Computed values

cubic La1 Li1 O6 Sn2 (Fm-3m, No. 225) was studied in GGA-PBE, where its Poisson's ratio (Hill average) equals 0.277, its longitudinal speed of sound in a polycrystal equals 6.619 km/s, its transverse speed of sound in a polycrystal equals 3.673 km/s and its elastic Debye temperature equals 512.8 K.
simple cubic Ge (Pm-3m) was studied in r²SCAN, where its Poisson's ratio (Hill average) equals 0.333, its longitudinal speed of sound in a polycrystal equals 4.342 km/s, its transverse speed of sound in a polycrystal equals 2.174 km/s and its elastic Debye temperature equals 271.3 K. In experiments on Ge (Fd-3m), the longitudinal speed of sound is 5400 m/s, or 5.4 km/s (low frequency), the transverse speed of sound is 3.1 km/s (293 K) and the Debye temperature is 362 K (value at 0 K). In experiments on Ge (diamond cubic, Fd-3m), the Poisson's ratio is 0.278 (125 to 375 K).
BaSrHfTiO6 (F-43m) was studied in GGA-PBEsol, where its Poisson's ratio (Hill average) equals 0.249, its longitudinal speed of sound in a polycrystal equals 6.803 km/s, its transverse speed of sound in a polycrystal equals 3.934 km/s and its elastic Debye temperature equals 552.2 K.
Within GGA-PBE, cubic GeTe (Fm-3m, No. 225) is found to have a Poisson's ratio (Hill average) of 0.169, a longitudinal speed of sound in a polycrystal of 4.121 km/s, a transverse speed of sound in a polycrystal of 2.601 km/s and an elastic Debye temperature of 281.9 K. In the lab, GeTe (R3m) shows a Poisson's ratio of 0.27 (resonant ultrasound spectroscopy at room temperature) and a longitudinal speed of sound of 3.3 km/s (polycrystal, resonant ultrasound spectroscopy). In the lab, GeTe (rhombohedral, R3m) shows a transverse speed of sound of 1.959 km/s (ceramic, 300 K, ultrasonic flaw detector). In the lab, GeTe (trigonal, distorted NaCl, R3m) shows a Debye temperature of 205 K (calorimetric, three-dimensional Debye fit, 50 K to room temperature).
Within GGA-PBE, Lu3PbS4 (Pm-3m) is found to have a Poisson's ratio (Hill average) of 0.302, a longitudinal speed of sound in a polycrystal of 3.970 km/s, a transverse speed of sound in a polycrystal of 2.113 km/s and an elastic Debye temperature of 253.1 K.
cubic RbMgF₃ was studied in r²SCAN, where its Poisson's ratio (Hill average) equals 0.234, its longitudinal speed of sound in a polycrystal equals 5.942 km/s, its transverse speed of sound in a polycrystal equals 3.499 km/s and its elastic Debye temperature equals 487.4 K.
face-centered cubic Ac was studied in GGA-PBEsol, where its Poisson's ratio (Hill average) equals 0.250, its longitudinal speed of sound in a polycrystal equals 2.281 km/s, its transverse speed of sound in a polycrystal equals 1.317 km/s and its elastic Debye temperature equals 125.0 K.
Within GFN1-xTB (tight binding), rock-salt VN (Fm-3m) is found to have a Poisson's ratio (Hill average) of 0.370, a longitudinal speed of sound in a polycrystal of 5.823 km/s, a transverse speed of sound in a polycrystal of 2.645 km/s and an elastic Debye temperature of 438.3 K. When VN (Fm-3m) is measured, the Debye temperature is 527 K (NaCl type, 298 K, diffraction, X-ray Debye-Waller factors). When VN (Fm-3m) is measured, the Poisson's ratio is 0.256 (film, VRH average of measured elastic constants).
Mg1 O1 was studied in GGA-PBE, where its Poisson's ratio (Hill average) equals 0.175, its longitudinal speed of sound in a polycrystal equals 9.647 km/s, its transverse speed of sound in a polycrystal equals 6.053 km/s and its elastic Debye temperature equals 927.5 K. In experiments on it, the Poisson's ratio is 0.18 (298 K), the longitudinal speed of sound is 9.707 km/s (rock salt, 300 K, Hill average of single-crystal elastic constants, ultrasonic pulse), the transverse speed of sound is 6.05 km/s (periclase, 298 K, isotropic aggregate (VRH)) and the Debye temperature is 946 K (calorimetric, low-temperature limit).
Si was studied in LDA, where its Poisson's ratio (Hill average) equals 0.223, its Vickers hardness (empirical estimate) equals 9.937 GPa, its longitudinal speed of sound in a polycrystal equals 8.798 km/s, its transverse speed of sound in a polycrystal equals 5.255 km/s and its elastic Debye temperature equals 642.5 K. When Si (Fd-3m) is measured, the Poisson's ratio is 0.22 (polycrystal, polysilicon), the microindentation hardness is 1150 kgf/mm², the longitudinal speed of sound is 8.97 km/s, the transverse speed of sound is 5420 m/s (average value) and the Debye temperature is 645 K (compiled low-temperature limit).
Within optB88-vdW, Ga1 P1 (constrained to the GaAs lattice) is found to have a Poisson's ratio (Hill average) of 0.098, a longitudinal speed of sound in a polycrystal of 5.117 km/s, a transverse speed of sound in a polycrystal of 3.415 km/s and an elastic Debye temperature of 384.6 K. Measurements on unstrained Ga1 P1 (F-43m) find a Poisson's ratio of 0.31 (single crystal), a longitudinal speed of sound of 6.32 km/s (298 K) and a transverse speed of sound of 3.75 km/s. Measurements on unstrained Ga1 P1 (sphalerite, F-43m) find a Debye temperature of 446 K.
cubic Ba1 O6 Pb1 Zr2 (Fm-3m, No. 225) was studied in GGA-PBEsol, where its Poisson's ratio (Hill average) equals 0.271, its longitudinal speed of sound in a polycrystal equals 6.313 km/s, its transverse speed of sound in a polycrystal equals 3.540 km/s and its elastic Debye temperature equals 482.0 K.
half-Heusler LiAlGe was studied in r²SCAN, where its Poisson's ratio (Hill average) equals 0.146, its longitudinal speed of sound in a polycrystal equals 6.469 km/s, its transverse speed of sound in a polycrystal equals 4.165 km/s and its elastic Debye temperature equals 520.6 K.
cubic Co2 Zr1 (Fd-3m, No. 227) was studied in GGA-PBEsol, where its Poisson's ratio (Hill average) equals 0.293, its longitudinal speed of sound in a polycrystal equals 6.225 km/s, its transverse speed of sound in a polycrystal equals 3.371 km/s and its elastic Debye temperature equals 474.9 K. Experiment gives it a Debye temperature of 420 K (from elastic constants).
cubic Cd3 Se4 Zn1 (P-43m, No. 215) was studied in LDA, where its Poisson's ratio (Hill average) equals 0.374, its longitudinal speed of sound in a polycrystal equals 3.898 km/s, its transverse speed of sound in a polycrystal equals 1.751 km/s and its elastic Debye temperature equals 198.3 K.
L12 TiPt₃ (Pm-3m, No. 221) was studied in optB88-vdW, where its Poisson's ratio (Hill average) equals 0.304, its longitudinal speed of sound in a polycrystal equals 4.721 km/s, its transverse speed of sound in a polycrystal equals 2.504 km/s and its elastic Debye temperature equals 334.6 K.